Formula, Symmetry, Case, Theory, Remark, Result, observed
cubic rhenium(VI) oxide, #221, -, LDA, -, lowest optical phonon at the zone centre (negative if imaginary) 367.3 cm⁻¹, -
MoAl, #123, -, SevenNet-0 (machine-learned potential), -, volume 15.4 Å³ per atom, -
Al2NP, #31, at a pressure of 3 GPa, r²SCAN, -, calculated smallest direct gap 0.730 eV, -
Ba2LaRuO6, #2, at a pressure of 8 GPa, HSE, not the ground state, largest spin moment on one atom 1.849 μB, "Ba2LaRuO6 (P-1) at ambient pressure: ordered moment = 1.96 μB (powder, for Ru, neutron diffraction)"
Cs3RbCu2AsP, #6, -, GGA-PBEsol, doubtful, static dielectric constant 13.4, -
Pt6Zn2N, #225, -, PET-OMat-S (machine-learned potential), without LO-TO splitting, highest zone-center phonon frequency 473 cm⁻¹, -
BaSrCd2O2S2, #156, -, LDA+U, -, mean electronic relative permittivity 5.155; long-wavelength refractive index (mean over directions) 2.271; birefringence (extraordinary less ordinary index) -0.198, -
Sr2Ir2AlSi, P4mm, -, r²SCAN, -, volume 23.8 Å³ per atom, -